DFT results

C16H12Se2 [P21] by rVV10 -> formation energy 0.0 eV per atom
Sc2O3 [R-3, No. 148] by PBEsol -> density 3.753 g/cm³, mean distance to the nearest neighbour 2.055 Å, lattice constant a 5.371 Å, lattice constant c 14.65 Å, shortest distance from Sc to another atom 2.040 Å [experimental value: Sc2O3 (Ia-3): density = 3.9 g/cm³]
BeHg3S4 [P-43m, No. 215], at 0.5 GPa by HSE06 -> lattice constant a 5.632 Å, density 6.871 g/cm³, mean distance to the nearest neighbour 2.294 Å, shortest distance from Be to its first shell of neighbours 2.138 Å, longest distance from Be to its first shell of neighbours 2.138 Å, change in volume -0.732 %
Pb3Cd2Se5 [R-3m] by MACE-MPA-0 (machine-learned potential) -> lowest optical phonon at the zone centre (negative if imaginary) 27.57 cm⁻¹
Hf6CrSn2 [P-62m, No. 189], +1.2% biaxial strain in the (10-10) plane by PBEsol -> volume 21 Å³ per atom
Cr [Im-3m, No. 229] by PET-MAD-S 1.6 (machine-learned potential) -> volume 11 Å³ per atom [experimental value: volume = 11.99 Å³/atom (diffraction)]
GaVO4 [Pnc2, No. 30] by r2SCAN (remark: doubtful) -> mean electron effective mass 2.21 electron masses
SrCaNI [P-6m2, No. 187] by DD-PBE0 -> calculated smallest direct gap 3.356 eV
Mo6SnPb [Pm-3, No. 200] by WC -> density of states within about 0.2 eV of the Fermi level 0.594 states/eV per atom
Sc3TeS2 [P-3m1, No. 164], at 3 GPa by r2SCAN+rVV10 -> density of states within about 0.4 eV of the Fermi level 0.546 states/eV per atom
Au2NbSe [R-3m, No. 166] by PBEsol -> elastic Debye temperature 173.0 K
Ba3MgTa2S9 [P-3m1] by HSE06 -> formation energy -1.6 eV per atom
SrCaMgPAs [Cmc21, No. 36], +3.6% biaxial strain in the (100) plane by GLLB-SC -> hole mass (harmonic mean over directions) 0.487 m_e
columbite-type SnO2, -3% biaxial strain in the (100) plane by SCAN -> calculated band gap 2.2 eV [experimental value: SnO2 (Pbcn): band gap = 3.74 eV (film, optical transmission)]
Sc4AsSe4 [C2/m, No. 12] by r2SCAN -> formation energy -1.9 eV per atom
Pd5SnGe [P4/mmm, No. 123] by optB88-vdW -> calculated band gap 0.0 eV
Ge3P4 [P-43m, No. 215] by r2SCAN -> lattice constant a 5.222 Å, density 3.986 g/cm³, mean distance to the nearest neighbour 2.354 Å
C6H6In2F2O4 [P-1, No. 2], at 2 GPa by HSE06+D3 -> mean electron effective mass 0.87 electron masses
Ta2TiGe3C6 [P3m1] by SCAN -> calculated band gap 0.0 eV
ZnSnAs2 [Amm2] by r2SCAN0 -> calculated band gap 0.8 eV [experimental value: ZnSnAs2 (chalcopyrite, I-42d): band gap = 0.73 eV (300 K)]
TaNbC2 [C2/m] by r2SCAN -> formation energy -0.7 eV per atom
C18H10Cl2O2S2 [P-1, No. 2] by HSE06+D3 -> calculated band gap 2.1 eV [experimental value: optical gap = 2.08 eV (295 K, optical spectroscopy)]
Mo2OsTe4 [P-1, No. 2] by PET-OMat-S (machine-learned potential) -> bulk modulus 38 GPa
Hf2ZnAl [Amm2, No. 38] by HISS+SOC (remark: doubtful: it includes the strain energy of another functional's geometry) -> energy relative to the Pmmm structure -101.5 meV/atom
Y3Ru2Al [P4/mmm, No. 123] by PBEsol -> density 6.759 g/cm³, mean distance to the nearest neighbour 2.928 Å, lattice constant a 3.424 Å, lattice constant c 10.39 Å, mean distance from the Al site to its 14 nearest neighbours 3.245 Å
BaCdBiF [P4/nmm, No. 129], on the lattice of BaMgBiF by HSE06 -> mean distance to the nearest neighbour 2.848 Å, mean distance from the Cd site to its 8 nearest neighbours 3.143 Å
Rb2Ga2As2O [C2/m, No. 12] by PBEsol -> extinction coefficient at 193 nm 1.983
MoCu3RuNi3 [Amm2, No. 38] by HSE06 -> calculated band gap 0.0 eV
Ir3Fe3Pd [Cmcm, No. 63], at 6 GPa by r2SCAN -> volume 13 Å³ per atom
MgMnZn2N [P4/mmm, No. 123] by LAK (remark: not the ground state) -> density of states within about 0.2 eV of the Fermi level 0.347 states/eV per atom, spin polarisation near the Fermi level 6.07 %, largest spin moment on one atom 3.885 μB
Cu3AsS4 [Pmm2, No. 25] by r2SCAN+D4 (remark: doubtful: it includes the strain energy of another functional's geometry) -> energy relative to the I-42m order 82.73 meV/atom
PtSnMoTe6 [P3m1, No. 156] by rev-vdW-DF2 -> volume 27 Å³ per atom